First-principles data

| crystal | space group | theory | result | measured |
|---|---|---|---|---|
| V2H | P42/mnm | r²SCAN | formation energy -0.12 eV per atom | - |
| K3GdAs2S8 | C2/c | r2SCAN+rVV10 | density 3.01 g/cm³; energy above competing phases -5 meV/atom; cohesive energy 3.78 eV/atom | - |
| Y$_{3}$Ga$_{4}$ | Immm | GGA-PBE | density 5.64 g/cm³; energy above competing phases 8 meV/atom; cohesive energy 3.96 eV/atom; states at Fermi level 0.75 per eV per atom | - |
| GaBrCl$_{2}$ | C2/m | rev-vdW-DF2 | density 2.99 g/cm³; energy above competing phases 6 meV/atom | - |
| Cs$_{4}$Sb$_{2}$S$_{5}$ | C2 | r2SCAN+rVV10 | volume 38.3 Å³ per atom | - |
| A15 V$_{3}$Ir | Pm$\bar{3}$n | r²SCAN | density 10.65 g/cm³; energy above competing phases -146 meV/atom; cohesive energy 5.85 eV/atom; states at Fermi level 0.45 per eV per atom | - |
| Ca$_{5}$Pd$_{2}$N$_{6}$ | I4/mmm | GGA-PBE | calculated band gap 0.00 eV | - |
| CuCrO4 | P4/nmm | r2SCAN+U | calculated band gap 1.10 eV | - |
| SrCuN | P4$_{2}$/mmc | r²SCAN | volume 17.3 Å³ per atom | SrCuN (Pnma): volume 17.92 Å³/atom (diffraction) |
| Nb$_{2}$Mn$_{3}$Fe | Ama2 | r²SCAN | net magnetic moment 0.00 μB per atom | - |
| Tc$_{3}$N$_{2}$ | P3m1 | r²SCAN | density 9.68 g/cm³; energy above competing phases 78 meV/atom; cohesive energy 5.78 eV/atom; states at Fermi level 0.41 per eV per atom | - |
| KMo$_{3}$S$_{3}$ | P6$_{3}$/m | r2SCAN+rVV10 | volume 20.7 Å³ per atom | - |